With r²SCAN, we obtain for MnTe4TiV [Cm, no. 8] (remark: not the ground state) a DOS near EF (about ±0.2 eV) of 0.794 states/eV per atom, a spin polarization near the Fermi level of 16.55 % and a largest single-site spin moment (m_max) of 3.802 Bohr magnetons.

Calculations on La2WO6 [Pmn21] (-1.5% biaxial strain in the (001) plane) with r²SCAN yield an average electron effective mass of 1.49 m_e.

Calculations on Nb3Rh [Cmcm, no. 63] with r²SCAN yield a θD from elastic constants of 363.6 K.

With SevenNet-0 (machine-learned potential), we obtain for FeRuZn6 [Cmcm, no. 63] (+0.75% shear strain between [010] and [001]) an energy difference ΔE with respect to the unstrained lattice of 0.065 meV atom⁻¹ and a shear stress σs of 0.206 GPa.

With HSE06, we obtain for Ag3Dy3GeSi2 [P-62m, no. 189] a DOS near EF (about ±0.2 eV) of 0.107 states/eV per atom, a spin polarization near the Fermi level of 5.44 % and a largest single-site spin moment (m_max) of 5.048 Bohr magnetons.

Calculations on Cl6HfKRb [I-4, no. 82] with HSE06 (remark: doubtful) yield an average electron effective mass of 2.29 m_e.

Calculations on AuGa3Ge2Sc3 [P-62m, no. 189] with MACE-MPA-0 (machine-learned potential) yield a K0 of 98 GPa.

With PET-OMat-S (machine-learned potential), we obtain for Al3In4N4P3 [Imm2, no. 44] (remark: doubtful: it includes the strain energy of another functional's geometry) an E_f of -0.3 eV per atom.

Calculations on Li2HPS4 [P1] (-2% uniaxial strain along [100]) with PET-MAD-S 1.6+D3(BJ) (machine-learned potential) yield an energy difference ΔE with respect to the unstrained lattice of 0.513 meV atom⁻¹ and a stress along the uniaxial loading direction (positive for tension) of -0.428 GPa.

Calculations on B2Ni5 [Cmmm, no. 65] with r²SCAN (remark: doubtful) yield an E_f of -0.1 eV per atom.

With HSE06+D3(BJ), we obtain for C16H8N2 [P-1, no. 2] (at 1 GPa) a computed smallest valence-to-conduction band gap at the same k-point of 2.077 eV.

Calculations on Cu2SnS3 [P-3m1] with HSE06 yield a computed bandgap energy of 0.0 eV.

With HSE06, we obtain for Co3FeSi2 [C2/m, no. 12] (at 5 GPa) a magnetic moment per atom of 1.2 μB/atom.

With rSCAN, we obtain for rhombohedral N3Na a reciprocal of the direction-averaged inverse hole effective mass of 2.196 m_e.

Calculations on CoIrRuTi [F-43m, no. 216] with r²SCAN yield a magnetic moment per atom of 1.0 μB/atom.

Calculations on Ba3O [Cmme, no. 67] with LDA (remark: doubtful: it includes the strain energy of another functional's geometry) yield an E_f of -1.3 eV per atom.

Calculations on Cl3CsIIn2Tl [Cm, no. 8] with r²SCAN yield an energy relative to the ordered Pm structure of -5.064 meV atom⁻¹.

With GGA-PBEsol, we obtain for Zn2GeO4 [R-3] (-1% uniaxial strain along [0001]) an atomic volume of 13 Å³ per atom. In the lab, unstrained Zn2GeO4 (R-3) shows a volume of 13.41 Å³/atom (diffraction).

Calculations on CrGa [Pm-3m, no. 221] with MACE-MPA-0 (machine-learned potential) yield an isotropic shear modulus μ (Hill approximation) of 46.23 GPa, a Young's modulus (Voigt–Reuss–Hill average) of 120.7 GPa and a Voigt-Reuss-Hill Poisson ratio ν_VRH of 0.306.

With GGA-PBEsol, we obtain for ordered CsK0.5Rb0.5Te3 [Cm, no. 8] an E_f of -0.7 eV per atom.

With r²SCAN, we obtain for CdGeMg [F-43m, no. 216] a computed bandgap energy of 0.0 eV.

With TASK, we obtain for Hf7Ru [I4/mmm, no. 139] a R(589 nm) of 53.43 %, a refractive index at a wavelength of 589 nm of 3.019, an extinction coefficient at 589 nm of 3.127, a refractive index at a wavelength of 193 nm of 1.694 and an extinction coefficient at 193 nm of 2.251.

With r2SCAN+SOC, we obtain for Ir2RhCo4Ni [P4/mmm] a DOS near EF (about ±0.2 eV) of 0.985 states/eV per atom, a largest single-site spin moment (m_max) of 2.015 Bohr magnetons and a largest magnitude of the atomic orbital moment μL of 0.112 Bohr magnetons.

With GGA-PBEsol, we obtain for NaLiZnS2 [I-4m2] an atomic volume of 18 Å³ per atom.